Task: estimate the DFT (r2SCAN) result for MgHg<sub>3</sub>Se<sub>4</sub> (P-43m, cubic) (remark: doubtful: the gap is so narrow that the bands may be inverted).
Answer: hole effective mass m<sub>h</sub>* harmonically averaged over directions 0.095 m_0

Task: estimate the DFT (r2SCAN) result for SiC (Imm2, orthorhombic) (P = 8 GPa).
Answer: mean atomic volume 10.9 Å³/atom
As measured, SiC (51-layer polytype, R3m) at ambient pressure has a volume of 10.34 Å³/atom (diffraction).

Q: What does HSE06+D3 give for GaSeI (P21/m)?
A: The mean atomic volume is 34.3 Å³/atom.

Q: What does MACE-MPA-0 (machine-learned potential) give for Cd<sub>2</sub>Zn<sub>2</sub>S<sub>3</sub>Te (R3m, rhombohedral)?
A: The B<sub>0</sub> is 46 GPa.